Simulation summary

At the LDA level, AlGaIn2O6 in P-6m2 (at 2 GPa) shows a calculated minimum vertical band gap of 2.433 eV. According to r2SCAN, AlBNP in P-6m2 (+1% uniaxial strain along [11-20]) has a calculated minimum vertical band gap of 0.619 eV. According to LAK, Mo2SSeTe2 in P3m1 (remark: doubtful: the gap is so narrow that the bands may be crossed or inverted) has a calculated minimum vertical band gap of 0.142 eV. According to HSE06@PBE, B1 RbBr (-3% strain along [001], no Poisson relaxation) has a calculated minimum vertical band gap of 5.495 eV. Experimentally, unstrained RbBr (rocksalt, Fm-3m) has a band gap of 7.4 eV. At the GW (G0W0 from PBE) level, GaBPSb in P3m1 shows a calculated minimum vertical band gap of 1.548 eV. According to HSE06, Hf3SrBa2O9 in P4/mmm has a calculated minimum vertical band gap of 5.419 eV. According to r2SCANh, VAsO5 in P-1 (+2% isotropic strain within the (001) plane) has a calculated minimum vertical band gap of 2.398 eV. According to GW (G0W0 from PBE), SrZrO3 in R3m has a calculated minimum vertical band gap of 5.439 eV. According to GW (G0W0 from PBE), 3R-WS2 has a calculated minimum vertical band gap of 2.407 eV. Measurements on it find a smallest direct gap of 2.06 eV (3R, 77 K, A exciton transition energy, exciton binding not added). At the HSE06 level, MoWSe2Te2 in P3m1 (-1.5% isotropic strain within the (0001) plane) shows a calculated minimum vertical band gap of 1.766 eV. At the HSE06 level, ScYN2 in P4/mmm (+2% strain along [110], no Poisson relaxation) shows a calculated minimum vertical band gap of 0.959 eV. At the r2SCAN0 level, orthorhombic Ti2La2O7 in Cmc21 (-2.25% isotropic strain within the (001) plane) shows a calculated minimum vertical band gap of 5.968 eV. In experiments on unstrained Ti2La2O7 (P21), the optical gap is 4.0 eV. At the HSE06@PBE level, beta-Si3N4 in P63/m (-0.8% isotropic strain within the (11-20) plane) shows a calculated minimum vertical band gap of 6.148 eV. As measured, unstrained Si3N4 (γ, spinel, Fd-3m) has a band gap of 5.05 eV. According to HSE06@PBE, LaH2F in P6/mmm (+1% uniaxial deformation along [11-20]) has a calculated minimum vertical band gap of 3.228 eV. According to rev-vdW-DF2, AlBN2 in P3m1 has a calculated minimum vertical band gap of 2.770 eV. According to HSE06, Al2CS in P3m1 (-1.6% isotropic strain within the (11-20) plane) has a calculated minimum vertical band gap of 3.285 eV. According to HSE06, a sheet of CdHgBr4 has a calculated minimum vertical band gap of 3.253 eV. At the HSE06@PBE level, CdZnSe2 in P3m1 shows a calculated minimum vertical band gap of 1.638 eV. Experimentally, CdZnSe2 (alloy, F-43m) has a band gap of 2.1 eV (experimental value quoted from Adachi's 2009 compilation). According to PBE, HfGe in F-43m has a calculated minimum vertical band gap of 0.195 eV. According to r2SCAN+rVV10, Sc2Ge2Se5 in P-3m1 has a calculated minimum vertical band gap of 0.953 eV. At the PBE level, calcite-type ScBO3 shows a calculated minimum vertical band gap of 4.170 eV. According to HSE06, Ge5Si3 in P3m1 (-1% uniaxial strain along [11-20]) (remark: doubtful: the step to a band edge, which was taken from another method's bands, may not hold here) has a calculated minimum vertical band gap of 0.892 eV. According to HSE06@PBE, Al6PAs5 in P3m1 has a calculated minimum vertical band gap of 2.917 eV. At the PBE level, Ge3ZrSn2O9 in P-3m1 shows a calculated minimum vertical band gap of 2.289 eV.